First-principles data

(101̄0) trigonal Al₅GaN₆ surface (P31m), 4.7 Å slab | HSE06@PBE | calculated energy band gap: 3.16 eV
SiH (P-3m1), sheet, 1 layer | LDA | CBM depth below vacuum: 3.16 eV
In₄Te₃S, two-dimensional crystal | r²SCAN (remark: doubtful) | CBM depth below vacuum: 4.14 eV
cubic SnSi₃C₄ (P4̄3m) | PBEsol | mean clamped-ion dielectric constant: 8.017 | directionally averaged long-wavelength refractive index: 2.831 | signed birefringence (nε − nω): 0.000
orthorhombic Ag₂CuAl₂ (Immm) | AM05 | volume per atom: 15.2 Å^3/atom
trigonal CoAgCuPd (P3m1) | PBEsol | near-Fermi-level density of states (DOS, window half-width ≈ 0.4 eV): 0.810 states/eV per atom | near-EF spin polarization: -58.90 % | largest single-site spin moment (m_max): 1.816 μ_B
(100) rutile stannic oxide surface (P4₂/mnm), 4.8 Å slab | PBEsol | CBM depth below vacuum: 6.22 eV [lab value: SnO2 (P42/mnm): electron affinity 4.8 eV]
(100) tetragonal TiCoNiSi₆ surface (I4mm), 7.2 Å slab | SevenNet-0 (machine-learned potential) | E_surf: 1.09 J m-2
(010) monoclinic Sb₂SeTe₂ surface (Cm), 6.3 Å slab | RPBE+D3 (remark: doubtful: it includes the strain energy of another functional's geometry) | E_surf: 0.58 J m-2
(110) rock-salt rubidium hydride surface, 6.3 Å slab | HSE06@PBE | calculated direct gap Eg,dir: 3.115 eV [lab value: bulk RbH (Fm-3m): band gap 4.91 eV (powder, optical transmission)]
(010) orthorhombic GaAl₂P₂As surface (Imm2), 7.8 Å slab | r²SCAN | E_surf: 0.92 J m-2
tetragonal Pb₂ZrTiO₆ (lead zirconate titanate 50/50) (P4mm) | HSE06 | calculated energy band gap: 3.52 eV